Computed values

In the lab, TeO2 (P41212) shows a band gap of 3.69 eV (powder, 295 K, diffuse reflectance). When α-TeO2 (P41212) (on the r2SCAN structure) is calculated with HSE06 with spin-orbit coupling, the calculated band gap is 4.06 eV. In the lab, Mg3Al2Si3O12 (Ia-3d) shows a band gap of 8.7 eV (pyrope, 300 K, normal-incidence specular reflectance). When cubic Mg$_{3}$Al$_{2}$Si$_{3}$O$_{12}$ (Ia$\bar{3}$d) (geometry: r2SCAN) is calculated with G0W0 from PBE, the calculated band gap is 8.23 eV. We ran HSE on tetragonal europium(III) vanadate (I4$_{1}$/amd) (geometry: r2SCAN) and found that its calculated band gap is 3.33 eV. When monoclinic neodymium(III) phosphate (P2$_{1}$/c) is calculated with r²SCAN0 (remark: 4f levels left out), the calculated band gap is 8.71 eV. We ran DD-RSH-CAM with spin-orbit coupling on tetragonal calcium wolframate (I4$_{1}$/a) (geometry: r2SCAN) and found that its calculated band gap is 7.30 eV. Measurements on CoBr2 (P-3m1) find a band gap of 3.0 eV (film, 1 layer, scanning tunnelling spectroscopy). When CdI2-type cobaltous bromide (using the Hubbard-U-corrected r2SCAN-rVV10 structure) is calculated with LAK, the calculated band gap is 1.74 eV. We ran PBE+D3 on monoclinic NaCeP$_{2}$Se$_{6}$ (P2$_{1}$/c) and found that its calculated band gap is 0.25 eV. In experiments on ZnGeAs2 (I-42d), the band gap is 1.15 eV (chalcopyrite, 300 K). We ran HSEsol on chalcopyrite zinc germanium diarsenide and found that its calculated band gap is 1.10 eV. In the lab, LuFeO3 (Pnma) shows an optical gap of 2.06 eV (orthorhombic perovskite, powder, direct-transition Tauc fit, UV-vis absorbance). When orthorhombic LuFeO3 (Pnma) (on the r2SCAN+U structure) is calculated with PBE0, the calculated band gap is 4.46 eV. When AlAs (F-43m) is measured, the band gap is 2.16 eV. We ran HISS on zinc-blende AlAs (F-43m) (on the r2SCAN structure) and found that its calculated band gap is 2.39 eV. When PbCl2 (Pnma) is measured, the band gap is 4.86 eV (orthorhombic, 5 K, from n=1 and n=2 excitons, assumed hydrogenic, exciton series). When cotunnite (PbCl2) (Pnma) is calculated with r²SCAN, the calculated band gap is 4.30 eV. We ran HSE on K2Si4O9 (P63/m) and found that its calculated band gap is 6.61 eV. In experiments on Ti4O7 (phase not stated), the optical gap is 0.25 eV (low-temperature phase, absorption onset near 5 um, optical absorption onset). When Magnéli phase tetratitanium heptaoxide (DFT+U geometry obtained with the r2SCAN functional) is calculated with CAM-B3LYP, the calculated band gap is 4.40 eV. When alpha-beryllium dihydride (Ibam) is calculated with GGA-PBEsol, the calculated band gap is 4.83 eV. Experimentally, BaZn2As2 (tetragonal ThCr2Si2-type (beta), I4/mmm) has a band gap of 0.23 eV (ceramic, four-probe dc conductivity). When α-BaZn$_{2}$As$_{2}$ is calculated with optB86b-vdW, the calculated band gap is 0.26 eV. Experimentally, BeS (F-43m) has a band gap of 5.5 eV. We ran HSEsol on zinc-blende BeS (F-43m) and found that its calculated band gap is 3.90 eV. As measured, FeP4 (P21/c) has a band gap of 0.32 eV (monoclinic, 300 K, thermal gap, twice the resistivity activation energy, resistivity vs temperature). We ran LC-ωPBE on alpha-FeP4 (P21/c) (on the r2SCAN structure) and found that its calculated band gap is 6.67 eV. When matlockite-type barium chlorofluoride is calculated with SCAN, the calculated band gap is 5.94 eV. When KH3Se2O6 (Pbcn) is measured, the optical gap is 4.88 eV (single crystal, 293 K, optical absorption edge). We ran G0W0 from r²SCAN on KH3Se2O6 (Pbcn) (on the r2SCAN+rVV10 structure) and found that its calculated band gap is 7.63 eV. We ran G0W0 from HSE06 on monoclinic YCd$_{4}$O(BO$_{3}$)$_{3}$ (Cm) (geometry: r2SCAN) and found that its calculated band gap is 4.84 eV. Experimentally, YbAs (Fm-3m) has a band gap of 0 eV (a metal, no gap). We ran HSE on cubic ytterbium monoarsenide (Fm$\bar{3}$m) (geometry: r2SCAN) and found that its calculated band gap is 0.00 eV. In the lab, PbTe (Fm-3m) shows a band gap of 0.3 eV (rock-salt). We ran PBE0 on rocksalt lead monotelluride (Fm$\bar{3}$m) (at the r2SCAN+rVV10 geometry) and found that its calculated band gap is 1.69 eV. When Cs2ZnGe3Te8 (P212121) is measured, the band gap is 1.07 eV (orthorhombic). We ran PBE0 on Cs2ZnGe3Te8 (P212121) and found that its calculated band gap is 2.00 eV. In experiments on K3Cu3Th2S7 (Cmcm), the optical gap is 2.49 eV (at an unstated temperature, by optical spectroscopy). When orthorhombic K$_{3}$Cu$_{3}$Th$_{2}$S$_{7}$ (Cmcm) is calculated with revPBE, the calculated band gap is 1.49 eV.